Task: estimate the PET-MAD-S 1.6 (machine-learned potential) result for Al5P4As (I-4) (uniaxial strain ε = +1.2% along [001]).
Answer: average volume per atom 21.1 Å³ per atom

Task: estimate the PBE result for InAlS3 (P6_3/mmc) (P = 6 GPa).
Answer: average volume per atom 19.7 Å³ per atom

Q: What does PBE+D3 give for BaCaMg4P4 (P2/m)?
A: The average volume per atom is 23.1 Å³ per atom.

Task: estimate the CHGNet 0.3.0 (machine-learned potential) result for ZnP2O6 (Cc) (uniaxial strain ε = +2% along [100]).
Answer: average volume per atom 14.2 Å³ per atom
As measured, unstrained ZnP2O6 (Cc) has a volume of 13.17 Å³/atom (293 K, diffraction).

Task: estimate the PBEsol result for Eu2CuO4 (I4/mmm).
Answer: average volume per atom 12.6 Å³ per atom

Task: estimate the LDA result for Te-I.
Answer: average volume per atom 31.4 Å³ per atom
Experimentally, it has a volume of 33.94 Å³/atom (diffraction).

Task: estimate the r²SCAN result for InAl2Sb3 (P3m1).
Answer: average volume per atom 31.3 Å³ per atom

Task: estimate the PBE result for alpha-Na2CO3 ((0001)-plane biaxial strain: +1.5%).
Answer: average volume per atom 12.9 Å³ per atom
In experiments on unstrained Na2CO3 (C2/m), the volume is 11.39 Å³/atom (110 K, diffraction).

Q: What does PBEsol give for Sc2InAlN4 (R3m) ((0001)-plane biaxial strain: +1%)?
A: The average volume per atom is 11.0 Å³ per atom.

Task: estimate the LDA result for InAl2As2Sb (Imm2) (uniaxial strain ε = +0.8% along [010]).
Answer: average volume per atom 25.9 Å³ per atom

Q: What does PET-OMAD-S (machine-learned potential) give for ZnCdO2 (Cm)?
A: The average volume per atom is 13.8 Å³ per atom.

Task: estimate the rigid-ion Morse (force field) result for ZnCr2O4 (I4_1/amd) ((001)-plane biaxial strain: +0.75%).
Answer: average volume per atom 10.5 Å³ per atom
In the lab, unstrained ZnCr2O4 (Fd-3m) shows a volume of 10.32 Å³/atom (298 K, diffraction).